NiMo (Pm-3m, no. 221), constrained to the NiFe lattice / GGA-PBE / calculated band gap: 0.0 eV
NaSbO2 (P4mm, no. 99), +2% biaxial (110) strain at constant perpendicular cell length / MS2 / calculated band gap: 1.1 eV
gamma-Si3N4 (Fd-3m, no. 227) / HSE06@PBE / calculated band gap: 4.7 eV; vs measured: band gap 4.8 eV (c (cubic))
GeWO5 (I4mm) / HSE06@PBE / calculated band gap: 3.7 eV
InGaTe2, isolated sheet / HSE06@PBE / calculated band gap: 1.9 eV
rock-salt ZrC (Fm-3m, no. 225), at 5 GPa / GGA-PBE / calculated band gap: 0.0 eV
Pb2ZrSnO6 (Imm2) / LDA / calculated band gap: 2.7 eV
MnNiP (P-62m, no. 189), (0001) biaxial strain, ε = +1.6% / PBE+rVV10L / calculated band gap: 0.0 eV
rutile CrO2 (P42/mnm) / SCAN / calculated band gap: 0.0 eV
SnSiO4 (Cmmm) / GW (G0W0 from PBE) / calculated band gap: 4.1 eV
Cs2GeCl6 (Fm-3m, no. 225), (001) biaxial strain, ε = -0.75% / rSCAN / calculated band gap: 2.5 eV
zinc-blende CdS / GW (G0W0 from PBE) / calculated band gap: 1.9 eV; vs measured: band gap 2.5 eV
Ge4SSe2Te (Pm, no. 6), (001) biaxial strain, ε = +0.75% / HSE / calculated band gap: 1.2 eV
Mg3CdZn2Se6 (P3m1, no. 156), under +2.25% shear between [1-100] and [0001] / HSE06@PBE / calculated band gap: 2.0 eV
Al4S3Se3 (P2/m, no. 10) / PBE0@PBE / calculated band gap: 2.0 eV
GaIn2BP4 (Pm), +3% shear strain between [010] and [001] / HSE06@PBE / calculated band gap: 0.8 eV